Simulation summary

* Pd8AuSn2 (C2/m): PET-OMAD-S (machine-learned potential) volume 16 Å³/atom
* InSiTe3 (P-31m): LDA volume 29 Å³/atom
* AgAu₂Ca₃PSb₂ (#38): BEEF-vdW volume 24 Å³/atom
* Hf4SbAs2P (P-6m2): MACE-MPA-0 (machine-learned potential) volume 20 Å³/atom
* Re₆SiTa₂V₃ (#38): PET-MAD-S 1.6 (machine-learned potential) volume 15 Å³/atom
* zinc monoselenide (#136): PET-MAD-S 1.6 (machine-learned potential) volume 24 Å³/atom [experiment: ZnSe (F-43m): volume 22.76 Å³/atom (diffraction)]
* potassium tribromide (#2): PBEsol volume 37 Å³/atom
* Bi₃P₆Sb₅Se₂ (#8): r2SCAN (remark: doubtful: it relaxed to a cell whose proportions differ from the given one's by over 8%) volume 26 Å³/atom
* BaCa₃O₁₂Ti₂Zr₂ (#160): r2SCAN volume 13 Å³/atom
* RbTl2F7 (Cmmm): PBEsol volume 17 Å³/atom
* CGe₂Si₄Sn (#8): vdW-DF3-opt1 volume 20 Å³/atom
* AgBRh₄Sc₂Zn (#107): r2SCAN volume 15 Å³/atom
* InTa₄ (#87): PET-MAD-S 1.6 (machine-learned potential) volume 19 Å³/atom
* AsS₂Sc₃ (#164): PBEsol volume 18 Å³/atom
* CoNi₅Pd (#160): PBEsol volume 11 Å³/atom
* Cu₄Li₃ (#12): r2SCAN volume 12 Å³/atom